Calculated properties

At the DFT-PBEsol level, hexagonal Ba5Ga5Sn intermetallic (space group P-6m2) ((0001)-plane biaxial strain: +1.2%) shows a volume of 30 Å³/atom.
According to DFT-PBEsol, rhombohedral BaMgZn2 intermetallic (space group R3m) (uniaxially strained by -1% along [0001]) has a volume of 26 Å³/atom.
At the r²SCAN0+SOC level, monoclinic magnesium bismuth oxide MgBi2O4 (space group C2/m) (at 6 gigapascals) shows a volume of 13 Å³/atom.
According to DFT-PBEsol, rhombohedral Sn7S2Se2Te3 (space group R-3m) ((0001)-plane biaxial strain: -1.2%) has a volume of 27 Å³/atom.
According to DFT-PBEsol, tetragonal ZrNi8 intermetallic (space group I4/mmm) ((001)-layered antiferromagnetic order) has a volume of 11 Å³/atom.
At the r²SCAN-L level, In2AlN2As (space group Cm) shows a volume of 17 Å³/atom.
At the DFT-r2SCAN level, orthorhombic CdHgSSe (space group Ima2) shows a volume of 28 Å³/atom.
According to DFT-r2SCAN, hexagonal delafossite ScCuO2 (uniaxially strained by +0.75% along [0001]) has a volume of 13 Å³/atom. As measured, unstrained ScCuO2 (P63/mmc) has a volume of 12.79 Å³/atom (300 K, diffraction).
At the DFT-r2SCAN level, orthorhombic V2ZrTaW4Si4 (space group Amm2) shows a volume of 15 Å³/atom.
According to DFT-HSE06, rhombohedral TlHF2 (space group R-3m) has a volume of 20 Å³/atom.
According to DFT-PBEsol, monoclinic yttrium copper silver selenide Y2CuAgSe4 (space group Pm) ((001)-plane biaxial strain: -1.2%) has a volume of 23 Å³/atom.
At the DFT-PBEsol level, In7Bi2 (space group P-31m) shows a volume of 27 Å³/atom.
At the WC level, rhombohedral barium gold phosphide Ba2AuP (space group R3m) shows a volume of 34 Å³/atom.
According to DFT-PBEsol, NaCrS2 (space group P-3m1) has a volume of 17 Å³/atom. When NaCrS2 (R-3m) is measured, the volume is 17.67 Å³/atom (4 K, diffraction).
According to DFT (LDA), trigonal titanium molybdenum tantalum selenide TiMoTaSe6 (space group P3m1) has a volume of 20 Å³/atom.
At the DFT-r2SCAN level, monoclinic Fe5CoNi intermetallic (space group Cm) ((100)-plane biaxial strain: -3%) shows a volume of 11 Å³/atom.